Formula; Space group; Case; measured; Functional; Remark; Result
BeZnO2; I-42d; (110) surface, 7.6 Å film; -; DFT-PBE; -; computed E_gap 2.6 eV
paraelectric SbSI; Pnma; Ge substituting for Sb, 1 in 8; -; r²SCAN+rVV10; doubtful: it includes the strain energy of another functional's geometry; substitution energy 0.9 eV
H2CdO2; P-3m1, #164; biaxially strained by +1% in the ordered crystal's own (0001) plane; unstrained H2CdO2 (CdI2 type, P-3m1): a = 3.48, c = 4.67 Å; rev-vdW-DF2; -; "lattice parameter a 3.578 angstrom; c lattice constant 4.575 angstrom"
GeBiSbTe4; R3m, #160; -; GeBiSbTe4 (trigonal, R-3m): band gap = 0.2 eV; HSE06@PBE; -; "computed widest band gap in the vicinity of the Fermi level 0.773 eV; computed highest occupied to lowest unoccupied eigenvalue gap 0.773 eV"
SnTiS4; -; film with its surfaces parallel to the (110) planes, thickness: approx. 8 Å, indexing: ordered cell; -; DFT (r2SCAN); -; computed direct band gap 0.862 eV
ZnPtZr2(110) slab; P4mm, #99; 9.5 Å slab; -; DFT-PBEsol; -; surface energy σ 1.6 J m⁻²
ordered Cd0.5Zn0.5Cl2; C2/m, #12; 2D slab, 2-layer slab; -; r²SCAN+D3(BJ); -; ionization energy 8.2 eV
wurtzite HgTe; P63mc; (10-10) surface, 8.0 Å film; -; MACE-MPA-0 (machine-learned potential); -; surface energy σ 0.1 J m⁻²
Cu2Co3(001) slab; Immm, #71; 6.3 Å slab; -; vdW-DF-cx; -; "density of states N(E) averaged over approximately EF ± 0.2 eV 1.002 states/eV per atom; spin polarization P close to the Fermi level -68.77 %; largest single-site spin moment (m_max) 1.655 μ_B"
cubic strontium titanate; Pm-3m, #221; -; longitudinal speed of sound = 8.029 km/s (perovskite, 298 K, Hill average of single-crystal elastic constants, ultrasonic pulse), transverse speed of sound = 4.77 km/s (perovskite, isotropic aggregate), Debye temperature = 689.6 K (perovskite, cubic, 298 K, from elastic constants, Hill average of single-crystal constants, ultrasonic pulse); PBE+U; -; "polycrystalline longitudinal elastic wave velocity vl 8.018 km/s; transverse wave speed cT in a polycrystalline solid 4.774 km/s; ΘD (elastic) 679.1 K"
Pb3SeTe2; P-3m1, #164; neutral Pb vacancy (V_Pb) (next to 3 Se and 3 Te), pure-element reservoirs, 24-atom supercell; -; DFT-PBEsol; doubtful: it includes the strain energy of another functional's geometry; formation energy E_f 2.3 eV
AlMo4Mg; C2/m, #12; neutral Al-on-Mg antisite (Al_Mg), simulation box of 36 atoms; -; DFT-PBEsol; -; "mean radial displacement of the defect's first coordination shell (positive outward) -0.027 angstrom; max. displacement of host atoms 0.064 angstrom"
K3TaO8; I-42m; neutral O vacancy (5-fold site), 24-atom cell, from the pure elements; -; SCAN; doubtful: it includes the strain energy of another functional's geometry; formation energy E_f 0.0 eV
ordered Sn0.2Si0.8C; R3m, #160; Sb dopant on a Si site (Sb_Si) (site 2 of 4), 1-in-12 replacement; -; DFT-PBE; doubtful; "net spin magnetic moment per cell 0.312 μ_B; largest single-site spin moment (m_max) 0.030 μ_B"
Ni4RhCoMg2C2; I4/mmm, #139; -; -; PET-OMat-S (machine-learned potential); -; cell volume per atom 11 A^3/atom
delafossite CoPdO2(11-20) slab; -; 7.0 Å slab; -; DFT-PBEsol; -; surface energy σ 1.7 J m⁻²
NiCrTe2(11-20) slab; P-3m1, #164; 6.0 Å slab; -; DFT-PBE; doubtful; net spin moment 0.6 μB/atom
pyrite-type tin dioxide(001) slab; Pa-3, #205; 7.7 Å slab; bulk SnO2 (rutile, P42/mnm): band gap = 3.7 eV (0 K); DFT-PBEsol; -; computed direct band gap 0.819 eV
Ge2Bi2Te5; Cm; -; -; DFT-PBE; -; computed E_gap 0.2 eV
SnSi2Ge3; I-4m2, #119; -; -; RPBE; -; hole eff. mass (directional harmonic avg.) 0.093 mₑ
Ta3Mo2; Fmmm; (010) surface, 6.9 Å film; -; BLYP; doubtful: it includes the strain energy of another functional's geometry; surface energy σ 2.1 J m⁻²
wurtzite indium nitride(10-10) slab; P6_3mc, #186; 9.2 Å slab; -; SevenNet-l3i5+D3(BJ) (machine-learned potential); -; surface energy σ 1.5 J m⁻²
Al2ScIn3N6; P31m, #157; Mg dopant on an In site (Mg_In), 1-in-9 replacement; -; DFT (r2SCAN); -; "lattice parameter a 5.835 angstrom; c lattice constant 5.449 angstrom; mean dopant–neighbour distance over the 4 closest atoms 2.067 angstrom; relative change in volume per atom -1.129 %"
Ni6Fe(100) slab; C2/m, #12; 12.4 Å slab; -; DFT-PBE; -; "density of states N(E) averaged over approximately EF ± 0.2 eV 1.345 states/eV per atom; spin polarization P close to the Fermi level -74.82 %; largest single-site spin moment (m_max) 2.743 μ_B"
NbHf2Sc; Pmm2, #25; Na dopant on a Hf site (Na_Hf) (next to 6 Hf, 2 Nb and 4 Sc), 6.25% Na-doped; -; DFT-PBE; -; "lattice parameter a 3.126 angstrom; lattice constant b 4.982 angstrom; c lattice constant 5.551 angstrom; mean dopant–neighbour distance over the 12 closest atoms 3.158 angstrom; relative change in volume per atom 0.251 %"
InAlP2; Pmc21; -; In0.5Al0.5P (zincblende random alloy, F-43m): smallest direct gap = 2.6 eV (film, low-temperature optical absorption); PBE0@PBE; -; "computed widest band gap in the vicinity of the Fermi level 2.837 eV; computed highest occupied to lowest unoccupied eigenvalue gap 2.837 eV"
SnPbS2; Amm2, #38; -; -; HSE06@PBE; doubtful; computed direct band gap 1.679 eV
yttrium orthovanadate; I4_1/amd, #141; -; volume = 13.28 Å³/atom (diffraction); DFT-PBEsol; -; cell volume per atom 13 A^3/atom
NiTi3Y4O12; P-1, #2; -; -; DFT-PBE; "not the ground state; doubtful"; "density of states N(E) averaged over approximately EF ± 0.4 eV 0.337 states/eV per atom; spin polarization P close to the Fermi level 7.66 %; largest single-site spin moment (m_max) 1.177 μ_B; alloy formation enthalpy from the Pnma parent compounds YTiO3 and YNiO3 -97.19 meV per atom"
Fe3Co; Cmmm; -; -; EAM (force field); -; cell volume per atom 12 A^3/atom
NbRh; P4/mmm; (110) surface, 4.0 Å film; -; optB88-vdW; -; WF 4.4 eV
ordered In0.25Al0.75P(11-20) slab; P3m1, #156; 9.9 Å slab; -; HSE06@PBE; -; electron affinity 3.6 eV